Task: estimate the GGA-PBEsol result for orthorhombic OsC2 (osmium carbide) [Pmmn].
Answer: density of states within about 0.4 eV of the Fermi level 0.294 states/eV per atom, Drude plasma energy (mean over directions) 5.165 eV and resistivity times mean free path, ρλ (mean over directions) 12.63 10⁻¹⁶ Ω m²

Task: estimate the SCAN result for tetragonal calcium disilicide [I4/mmm].
Answer: formation energy 0.11 eV/atom
Measurements on CaSi2 (6-layer polytype, R-3m) find a formation enthalpy of -0.3918 eV/atom (powder, 298 K, Knudsen effusion mass spectrometry and microbalance).

Task: estimate the GGA-PBEsol result for AlB2-type HfB2 [P6/mmm].
Answer: density of states within about 0.2 eV of the Fermi level 0.099 states/eV per atom, Drude plasma energy (mean over directions) 4.666 eV, Drude plasma energy (in the basal plane) 4.748 eV, Drude plasma energy (along c) 4.498 eV, resistivity times mean free path, ρλ (mean over directions) 22.14 10⁻¹⁶ Ω m² and resistivity times mean free path, ρλ (in the basal plane) 21.32 10⁻¹⁶ Ω m²

Q: What does GGA-PBE give for rhombohedral KAsS2 [R-3m]?
A: The shear modulus (Hill average) is 29.42 GPa, the Young's modulus (Hill average) is 72.43 GPa, the elastic constant C11 is 89.93 GPa, the elastic constant C12 is 18.46 GPa and the elastic constant C13 is 25.60 GPa.